DFT-r2SCAN gives monoclinic U$_{10}$Si$_9$ (#12) a magnetic moment of 0.00 μ_B/atom.

DFT-r2SCAN gives tetragonal Gd$_3$Pt$_2$Au$_4$In$_3$ (#139) a magnetic moment of 0.60 μ_B/atom.

DFT-r2SCAN gives tetragonal V$_3$GaN (#107) a magnetic moment of 0.00 μ_B/atom.

r2SCAN+rVV10 gives orthorhombic CdSbS$_2$Cl (#62) a magnetic moment of 0.00 μ_B/atom.

DFT-r2SCAN predicts that tetragonal Ge (#139) has a magnetic moment of 0.00 μ_B/atom.

r2SCAN+rVV10 gives monoclinic K$_2$OsBr$_6$ (#14) a magnetic moment of 0.00 μ_B/atom.

DFT-r2SCAN gives orthorhombic ThNbN$_2$ (#62) a magnetic moment of 0.00 μ_B/atom.

r2SCAN+U gives orthorhombic MnCrO$_4$ (#65) (remark: the magnetic order is undecided) a magnetic moment of 0.83 μ_B/atom. In experiments on Mn0.5Cr0.5O2 (alloy, orthorhombically distorted rutile, CaCl2 type, Pnnm), the saturation moment per atom is 0.107 μB.

DFT-r2SCAN predicts that tetragonal ThPS (#129) has a magnetic moment of 0.00 μ_B/atom.

DFT-r2SCAN gives tetragonal Fe$_2$CoGe (#129) a magnetic moment of 1.53 μ_B/atom. In the lab, Fe2CoGe (F-43m) shows a saturation moment per atom of 1.35 μB (polycrystal, 5 K, SQUID magnetometry at 5 T).

r2SCAN+U gives K2CoSnO4 (I-4) a magnetic moment of 0.38 μ_B/atom.

DFT-HSE06 predicts that NaC2O2 (Immm) has a magnetic moment of 0.00 μ_B/atom.